Computed values

crystal & symmetry & case & expt. & method & remark & result \\
\hline
Mo1 Ni1 Pt2 & P4/mmm, No. 123 & - & - & HSE06 & doubtful: differences from other cells or methods may come from unequal k-meshes, smearings or other settings; without LO-TO splitting & highest-frequency Γ mode without LO–TO splitting 253 1/cm \\
chalcopyrite ZnGeAs2 & I-42d & - & band gap = 1.16 eV (chalcopyrite) & r2SCAN & - & calculated band-gap energy 0.60 eV \\
ordered W$_{0.5}$Mo$_{1.5}$Ta$_{0.5}$Nb$_{0.5}$ & Cmm2, No. 35 & - & - & r2SCAN+rVV10 & - & ΔH$_{f}$ -0.07 eV/atom \\
Al4 Au4 La1 Sc2 Y1 & C2/m, No. 12 & - & - & PET-OMAD-S (machine-learned potential) & - & ΔH$_{f}$ -0.77 eV/atom \\
zinc-blende BeSe & F-43m, No. 216 & +1.2% biaxial strain in the (111) plane & - & PBEsol & - & atomic volume 17.1 Å³/atom \\
Al1 Br6 Rb1 Zn1 & P312, No. 149 & - & - & r2SCAN+D3(BJ)+SOC & - & calculated direct gap E$_{g}$,dir 4.094 eV \\
SrCaMgAsP & Cmc21 & - & - & PET-OMat-S+D3(BJ) (machine-learned potential) & - & atomic volume 24.6 Å³/atom \\
Br2 Cs3 I1 & P-3m1, No. 164 & on the lattice of Cs3Cl2I & - & HSE06+BSE & - & n at 589 nm including e–h interaction 1.868 \\
O2 Rb2 Sr1 & P-3m1, No. 164 & - & - & PBEsol & - & theoretical density 3.829 g/cc; average nearest-neighbor distance 2.616 Å; a-axis lattice constant 3.787 Å; lattice constant c 10.15 Å; mean Rb-site bond distance (CN = 7) 3.224 Å \\
monoclinic CaGe$_{2}$O$_{5}$ & - & -1% uniaxial strain along [010] & unstrained CaGe2O5 (P1): volume = 11.28 Å³/atom (diffraction) & LDA & - & atomic volume 10.9 Å³/atom \\
Mo1 Ru2 & Cmcm, No. 63 & - & - & HISS+SOC & - & density of states within about 0.2 eV of the Fermi energy 0.681 states/eV per atom \\
Ni1 O3 Zr1 & R-3, No. 148 & +1% biaxial strain in the (10-10) plane & - & MACE-MPA-0 (machine-learned potential) & - & frequency of the lowest Γ-point optical mode (negative values denote imaginary frequencies) 148.6 1/cm \\